DFT results

## Pb3Ti2SnO9 (Cm)
PBE0 results
calculated band gap: 4.13 eV

## Sn₇ZnO₈ (Cm, no. 8), +2% axial strain in the [100] direction
HSE06@PBE results
calculated band gap: 1.16 eV

## Hg₃S₂Te (C2, no. 5), +1.2% (100) biaxial strain
PBE+D3(BJ) results
calculated band gap: 0.64 eV

## B2 NiGa (Pm3̄m, no. 221), -2% (110) biaxial strain
LDA results
calculated band gap: 0.00 eV

## GeSb2S2Te2 (Cm)
r²SCAN results
remark: doubtful: the gap is so narrow that the bands may be crossed or inverted
calculated band gap: 0.10 eV

## ordered KInI₀.₅Cl₀.₅Br (P4mm, no. 99)
GGA-PBE results
calculated band gap: 2.30 eV

## CuSbF₂Cl₂ (Pmn2₁, no. 31)
PBEsol0 results
calculated band gap: 2.92 eV

## ZrMoN₂ (P6̄m2, no. 187), 7.5 GPa
GGA-PBEsol results
calculated band gap: 0.00 eV

## ordered Mg₀.₂₅Cd₀.₇₅Te (P3m1, no. 156), +3% uniaxial deformation along [112̄0], cell otherwise fixed
HSE06@PBE results
calculated band gap: 1.48 eV

## γ-nickel, 3 GPa
GGA-PBEsol results
calculated band gap: 0.00 eV
measured: Ni (Fm-3m) at ambient pressure: band gap 0 eV (a metal, no gap)

## Fe5Pd4Pt (P4/mmm), on the lattice of Fe5Co4Pt
optB88-vdW results
calculated band gap: 0.00 eV

## calcium zirconium oxide (Cm, no. 8)
GLLB-SC results
calculated band gap: 5.83 eV

## ScIn2GaO6 (R3)
vdW-DF2 results
calculated band gap: 2.26 eV

## AuGaSSe (P6̄m2, no. 187)
r2SCAN+D3(BJ) results
calculated band gap: 0.00 eV

## Ta2Nb2WC5 (R-3m), -1% biaxial strain in the (0001) plane
GGA-PBE results
calculated band gap: 0.00 eV

## HfSi₂C₃ (P3m1, no. 156)
HSE06@PBE results
calculated band gap: 1.82 eV

## TiPb₃O₆ (P4/mmm, no. 123)
RPBE results
calculated band gap: 0.38 eV

## La₂FeAlO₆ (P4/mmm, no. 123), 12 GPa
GGA-PBE results
calculated band gap: 0.00 eV

## B3 aluminium antimonide
GGA-PBE results
calculated band gap: 1.23 eV
measured: band gap 1.62 eV (300 K)

## A15 V₃Ge, in the V₃Si lattice
MS2 results
calculated band gap: 0.00 eV
measured: unstrained V3Ge (Pm-3n): band gap 0 eV (a metal, no gap)

## GeSi2 (Imm2), -0.8% biaxial strain in the (001) plane
GGA-PBEsol results
calculated band gap: 0.35 eV

## ordered Ge₀.₆Si₀.₄ (R3̄m, no. 166), +1.2% (0001) biaxial strain
GGA-PBEsol results
calculated band gap: 0.30 eV
measured: Ge0.6Si0.4 (alloy, amorphous): optical gap 1.41 eV (film, hydrogenated alloy)

## CuBr (P63mc), on the lattice of CuCl
HSE results
calculated band gap: 2.41 eV
measured: unstrained CuBr (cubic, F-43m): band gap 2.94 eV (300 K, direct)

## BP, sheet
WC results
calculated band gap: 0.92 eV

## hexagonal manganese(II) telluride
GGA-PBE results
calculated band gap: 0.00 eV
measured: optical gap 1.3 eV (NiAs type, bulk, p-d transition)

## ordered Ga₀.₅Al₀.₅Sb (P3m1, no. 156)
GW (G0W0 from PBE) results
calculated band gap: 0.64 eV

## LuAl₂ (Fd3̄m, no. 227), in the YAl₂ lattice
GGA-PBE results
calculated band gap: 0.00 eV
measured: unstrained LuAl2 (C15 (Cu2Mg type), Fd-3m): band gap 0 eV (a metal, no gap)

## iron monoarsenide (Pnma, no. 62), in the FeP lattice
r²SCAN results
calculated band gap: 0.00 eV

## ordered Ge₀.₂₅Si₀.₇₅ (C2/m, no. 12)
HSE results
calculated band gap: 0.90 eV

## K₂ZrMoO₆ (P4/mmm, no. 123), 8 GPa
GGA-PBE results
calculated band gap: 0.00 eV

## MgZn2O3 (Cm), +2% uniaxial strain along [010], other dimensions held
HSE06@PBE results
calculated band gap: 3.07 eV
measured: MgZn2O3 (alloy, P63mc): band gap 3.99 eV (film, optical transmission)

## NbTi₃C₂Si₂ (Pmm2, no. 25), +0.5% (010) biaxial strain
GGA-PBEsol results
calculated band gap: 0.00 eV